With MACE-MPA-0 (machine-learned potential), we obtain for SrZrN2 (R-3m) (+3.6% biaxial strain in the (0001) plane) an average volume per atom of 16 Å^3/atom. Calculations on α-vanadium pentoxide (under uniaxial strain of +1.5% in the [010] direction) with HSE (remark: doubtful: it relaxed to a cell whose proportions differ from the given one's by over 8%; without LO-TO splitting) yield a highest optical phonon frequency at Γ of 1134 cm⁻¹. When unstrained V2O5 (Pmmn) is measured, the highest zone-centre phonon is 992 cm⁻¹ (Raman spectroscopy).